First-principles data

According to PET-MAD-S 1.6 (machine-learned potential), Mg₃Al₂O₆ (space group No. 160) ((0001)-plane biaxial strain: +0.8%) has a cell volume per atom of 10.6 Å³/atom.
At the PET-OMat-S (machine-learned potential) level, Cu₁₁Ni (space group No. 187) shows a cell volume per atom of 11.7 Å³/atom.
At the PET-OMAD-S+D3(BJ) (machine-learned potential) level, Sc5In2GaN8 (space group Cm) (-0.75% uniaxial strain along [100]) shows a cell volume per atom of 11.0 Å³/atom.
According to DFT-LDA, zinc-blende BP (space group F-43m) (-1.5% uniaxial strain along [111]) has a cell volume per atom of 11.2 Å³/atom. Experimentally, unstrained BP (F-43m) has a volume of 11.68 Å³/atom (diffraction).
At the DFT (PBE) level, Fe₂AlO₄ spinel (space group No. 227) shows a cell volume per atom of 10.4 Å³/atom.
At the DFT (PBE) level, ordered Ir₂Ge₀.₅Si₀.₅ (space group No. 166) shows a cell volume per atom of 15.6 Å³/atom.
According to SevenNet-0 (machine-learned potential), ZrSn₂SiO₈ (space group No. 156) has a cell volume per atom of 26.5 Å³/atom.
According to MACE-MPA-0+D3(BJ) (machine-learned potential), NaPbI₃ (space group No. 221) has a cell volume per atom of 50.5 Å³/atom.
At the DFT (PBEsol) level, In₂Ga₂P₃Sb (space group No. 38) ((010)-plane biaxial strain: +3%) shows a cell volume per atom of 25.8 Å³/atom.
According to DFT (PBE), Ba₂LaCu₃O₇ (space group No. 47) (-1% axial strain in the [001] direction) has a cell volume per atom of 14.2 Å³/atom.
According to r2SCAN meta-GGA, Ti₂W₃ (space group No. 69) ((010)-plane biaxial strain: -1.5%) has a cell volume per atom of 15.7 Å³/atom.
According to CHGNet 0.3.0+D3(BJ) (machine-learned potential), alpha-ZrNBr has a cell volume per atom of 21.5 Å³/atom. As measured, it has a volume of 21.37 Å³/atom (diffraction).
According to MACE-MPA-0 (machine-learned potential), antiperovskite Co₃ZnN has a cell volume per atom of 10.4 Å³/atom.
At the DFT (PBE) level, rock-salt ZnO (space group No. 225) shows a cell volume per atom of 10.2 Å³/atom. Experimentally, ZnO (P63mc) has a volume of 11.90 Å³/atom (293 K, diffraction).
At the PET-MAD-S 1.6 (machine-learned potential) level, ScTi4TaGa8 (space group C2/m) (-3% uniaxial strain along [001]) shows a cell volume per atom of 16.1 Å³/atom.
According to PBE+D3(BJ), 2H-SnS2 (space group P-3m1) has a cell volume per atom of 22.6 Å³/atom.